We ran PBEsol on Al4Ni2Rh [R-3m, no. 166] (at the lattice parameters of Ir2RhAl4) and found that its electronic density of states near the Fermi level (within about 0.2 eV) is 0.270 states/eV per atom.
We ran MACE-MPA-0 (machine-learned potential) on Br3KYb [Pm-3m, no. 221] and found that its bulk modulus B0 is 21 GPa.
We ran PBEsol on Ru4CuGa5 [P4/mmm] and found that its elastic modulus C33 is 301.4 GPa, its elastic modulus C44 is 94.85 GPa, its VRH Poisson's ratio is 0.316, its longitudinal acoustic velocity (polycrystalline average) is 5.551 km s⁻¹, its isotropic aggregate VS is 2.882 km s⁻¹ and its elastic-constant Debye temperature TD is 405.3 K.
When CdInLiSe3 [Cm, no. 8] is calculated with PBEsol, the softest optical mode frequency at q = 0 (negative if unstable) is 43.98 1/cm.
When gamma-zirconium monohydride (+1.6% biaxial strain parallel to (001), zero out-of-plane strain) is calculated with r2SCAN (remark: without LO-TO splitting), the highest-frequency Γ mode without LO–TO splitting is 1276 1/cm.
We ran PET-OMAD-S (machine-learned potential) on AlAsIn2P2 [P3m1, no. 156] and found that its softest optical mode frequency at q = 0 (negative if unstable) is 31.00 1/cm.
When Al4Hf2Y [I4/mmm, no. 139] (ε_biax = +0.8% in the (001) plane) is calculated with MACE-MPA-0 (machine-learned potential), the strain-induced change in total energy is 1.530 meV atom⁻¹ and the average of the two in-plane principal stresses (tension taken as positive) is 1.522 GPa.
We ran MACE-MPA-0 (machine-learned potential) on AuIr4Sn5 [P4/mmm, no. 123] and found that its softest optical mode frequency at q = 0 (negative if unstable) is -32.64 1/cm.
Measurements on unstrained MnO2 (rutile, P42/mnm) find an ordered moment of 2.34 μB (for Mn, neutron scattering). When rutile manganese dioxide (ε_biax = -0.75% in the (001) plane) is calculated with r2SCAN, the largest local spin magnetic moment μ_spin is 2.392 μB, the strain-induced change in total energy is 1.535 meV atom⁻¹ and the average of the two in-plane principal stresses (tension taken as positive) is -3.625 GPa.
When RhCu2Al4 [Cmmm] (+1% biaxial strain in the (001) plane) is calculated with PBEsol, the electronic density of states near the Fermi level (within about 0.2 eV) is 0.243 states/eV per atom and the average of the two in-plane principal stresses (tension taken as positive) is 2.637 GPa.
When a nanosheet of AsCrS4 is calculated with HSE06, the largest local spin magnetic moment μ_spin is 2.819 μB.
When Fe2Al3 [I4/mmm] is calculated with rMS-RPBEl (remark: doubtful), the electronic density of states near the Fermi level (within about 0.2 eV) is 0.837 states/eV per atom.